Computed values

LAK gives the Na_Ca defect in cubic CaMnF6 [Fm-3m, #225] (1 of 4 replaced) a calculated widest DOS gap near the Fermi level EF of 3.226 eV and a calculated occupied-unoccupied gap of 0.000 eV.
PBE0 gives the Sn_P defect in orthorhombic RbPS3 [Immm, #71] (1 of 8 replaced) a calculated widest DOS gap near the Fermi level EF of 2.436 eV and a maximum spin magnetic moment on a single atom of 0.198 μ_B.
DFT-HSE06 gives Se substituting for Te in Ag2ZnSnS3Te [P1] (1 in 4) a calculated widest DOS gap near the Fermi level EF of 0.920 eV and a calculated occupied-unoccupied gap of 0.920 eV.
HISS gives monoclinic CaV2O6 [C2/m, #12] a calculated widest DOS gap near the Fermi level EF of 5.272 eV and a calculated occupied-unoccupied gap of 5.272 eV.
DD-RSH-CAM predicts that the Se_Cl defect (2-fold site) in triclinic H4CdCN2OCl2 [P-1, #2] (1 of 8 replaced) (remark: doubtful) has a calculated widest DOS gap near the Fermi level EF of 3.359 eV.
PBE0 predicts that the Zr_Ti defect in trigonal Ti2SnO6 [P-31m, #162] (1 of 6 replaced) has a calculated widest DOS gap near the Fermi level EF of 4.233 eV and a calculated occupied-unoccupied gap of 4.233 eV.
DSH gives monoclinic Sc2AlNbO7 [Cm, #8] a calculated widest DOS gap near the Fermi level EF of 7.468 eV and a calculated occupied-unoccupied gap of 7.468 eV.
r2SCAN+rVV10 gives the neutral V_Ca defect in rhombohedral CaCrF6 [R-3, #148] (periodic cell with 32 atoms) a calculated widest DOS gap near the Fermi level EF of 1.484 eV and a calculated occupied-unoccupied gap of 0.019 eV.
DFT-PBEsol gives the neutral V_Sn defect in tusionite (MnB2SnO6) (periodic cell with 40 atoms) a calculated widest DOS gap near the Fermi level EF of 0.838 eV and a calculated occupied-unoccupied gap of 0.000 eV.
DFT-HSE06 gives the N_O defect (site 2 of 4) in triclinic Cs2Li2TiO4 [P-1, #2] (1 of 16 replaced) (remark: doubtful) a calculated widest DOS gap near the Fermi level EF of 2.307 eV.
HISS predicts that the neutral V_Al defect in triclinic Cs2Al2P2O9 [P-1, #2] (periodic cell with 45 atoms) has a calculated widest DOS gap near the Fermi level EF of 3.071 eV, a calculated occupied-unoccupied gap of 0.693 eV, a total magnetic moment per cell of 3 μ_B and a maximum spin magnetic moment on a single atom of 0.785 μ_B.
DD-r2SCANH gives orthorhombic Al4CO4 [Cmc21, #36] a calculated widest DOS gap near the Fermi level EF of 6.614 eV and a calculated occupied-unoccupied gap of 6.614 eV.
DFT-HSE06 gives the Al_Zn defect in tetragonal Hg2Zn2Se3Te [P-4m2, #115] (1 of 8 replaced) a calculated widest DOS gap near the Fermi level EF of 0.352 eV and a calculated occupied-unoccupied gap of 0.000 eV.
r2SCANh predicts that Mg substituting for Tl in Tl2MnSnTe4 [I-42m] (1 in 8) (remark: not the ground state) has a calculated widest DOS gap near the Fermi level EF of 0.702 eV, a calculated occupied-unoccupied gap of 0.702 eV, a total magnetic moment per cell of 19 μ_B and a maximum spin magnetic moment on a single atom of 4.588 μ_B.
DFT-HSE06 gives the Rh_Si defect in monoclinic Lu2Si2O7 [C2/m, #12] (1 of 6 replaced) a calculated widest DOS gap near the Fermi level EF of 2.588 eV, a calculated occupied-unoccupied gap of 2.588 eV, a total magnetic moment per cell of 1 μ_B and a maximum spin magnetic moment on a single atom of 0.519 μ_B. When undoped Lu2Si2O7 (C2/m) is measured, the optical gap is 7.15 eV (10 K, exciton peak in synchrotron VUV luminescence excitation).
optB88-vdW+U gives monoclinic NiVO4 [C2/c, #15] a calculated widest DOS gap near the Fermi level EF of 0.777 eV and a calculated occupied-unoccupied gap of 0.186 eV.
DFT-HSE06 gives the neutral Zn_Cd defect in tetragonal CdZnSe2 [I-42d, #122] (periodic cell with 32 atoms) a calculated widest DOS gap near the Fermi level EF of 1.828 eV and a calculated occupied-unoccupied gap of 1.828 eV. In experiments on undoped CdZnSe2 (alloy, F-43m), the band gap is 2.1 eV (experimental value quoted from Adachi's 2009 compilation).
HSE06+D3(BJ) gives the Pb_As defect in monoclinic Sb2AsS2 [C2/m, #12] (1 of 6 replaced) a calculated widest DOS gap near the Fermi level EF of 0.365 eV and a calculated occupied-unoccupied gap of 0.000 eV.
DFT-PBEsol gives the neutral Y_Na defect in monoclinic NaYCoWO6 [P21, #4] (periodic cell with 40 atoms) a calculated widest DOS gap near the Fermi level EF of 0.546 eV.
RS-DDH gives the neutral Y_In defect in tetragonal Y3Sc2InN6 [P4mm, #99] (periodic cell with 48 atoms) a calculated widest DOS gap near the Fermi level EF of 1.056 eV and a calculated occupied-unoccupied gap of 1.056 eV.
DFT-HSE06 gives the neutral V_In defect in tetragonal In2Al5Sb7 [I-4m2, #119] (periodic cell with 28 atoms) (remark: doubtful: the moment doesn't fit the electron count, so bands are partly filled on this k-mesh) a calculated widest DOS gap near the Fermi level EF of 0.885 eV, a calculated occupied-unoccupied gap of 0.000 eV, a total magnetic moment per cell of 0.750 μ_B and a maximum spin magnetic moment on a single atom of 0.077 μ_B.
DFT-HSE06 gives the Sb_Te defect (next to 3 Na, 1 Sr and 2 Th) in monoclinic Na2SrThTe4 [P2/m, #10] (1 of 16 replaced) a calculated widest DOS gap near the Fermi level EF of 0.860 eV, a calculated occupied-unoccupied gap of 0.818 eV, a total magnetic moment per cell of 1 μ_B and a maximum spin magnetic moment on a single atom of 0.474 μ_B.
HISS gives cubic CrFeSi [F-43m, #216] a calculated widest DOS gap near the Fermi level EF of 1.508 eV and a calculated occupied-unoccupied gap of 1.508 eV.
mBEEF predicts that the Sc_Cu defect in orthorhombic CuSiO3 [Pmma, #51] (25% Sc doping) (remark: not the ground state; doubtful: the moment doesn't fit the electron count, so bands are partly filled on this k-mesh) has a calculated widest DOS gap near the Fermi level EF of 1.449 eV and a calculated occupied-unoccupied gap of 0.000 eV. In the lab, undoped CuSiO3 (dehydrated dioptase, R-3) shows a band gap of 3.52 eV (powder, 300 K, UV-VIS reflectance).
DFT-HSE06 gives monoclinic PbN3Cl [P21/m, #11] a calculated widest DOS gap near the Fermi level EF of 3.884 eV and a calculated occupied-unoccupied gap of 3.884 eV.
DD-RSH-CAM gives baddeleyite-type TiO2 [P21/c] a calculated widest DOS gap near the Fermi level EF of 4.657 eV and a calculated occupied-unoccupied gap of 4.657 eV. As measured, TiO2 (TiO2(B)) has a band gap of 3.0 eV (n-type).
DFT-HSE06 gives the Sr_Mg defect in wurtzite MgTe (1 of 24 replaced) a calculated widest DOS gap near the Fermi level EF of 3.242 eV and a calculated occupied-unoccupied gap of 3.242 eV. When undoped MgTe (β, wurtzite, P63mc) is measured, the band gap is 3.49 eV (direct).
DFT-PBEsol gives the neutral O_i defect in tetragonal CdZnS2 [P-4m2, #115] (periodic cell with 32 atoms) a calculated widest DOS gap near the Fermi level EF of 1.153 eV and a calculated occupied-unoccupied gap of 1.153 eV.
HSE12 gives the Li_Cd defect in tetragonal Mg2CdZn2O5 [I-4m2, #119] (1 of 5 replaced) a calculated widest DOS gap near the Fermi level EF of 3.190 eV, a calculated occupied-unoccupied gap of 0.000 eV and a maximum spin magnetic moment on a single atom of 0.152 μ_B.
DSH predicts that cubic Cs2MnCl6 [Fm-3m, #225] (remark: doubtful) has a calculated widest DOS gap near the Fermi level EF of 3.668 eV.
DFT-HSE06 predicts that the neutral V_La defect (next to 1 At and 8 Cl) in monoclinic La2Cl5At [Pm, #6] (periodic cell with 32 atoms) has a calculated widest DOS gap near the Fermi level EF of 2.853 eV, a calculated occupied-unoccupied gap of 0.000 eV and a maximum spin magnetic moment on a single atom of 0.903 μ_B.
WC predicts that clinoenstatite-type MgGeO3 has a calculated widest DOS gap near the Fermi level EF of 2.675 eV and a calculated occupied-unoccupied gap of 2.675 eV. In experiments on MgGeO3 (Pbca), the optical gap is 5.68 eV (polycrystal, 295 K, diffuse reflectance).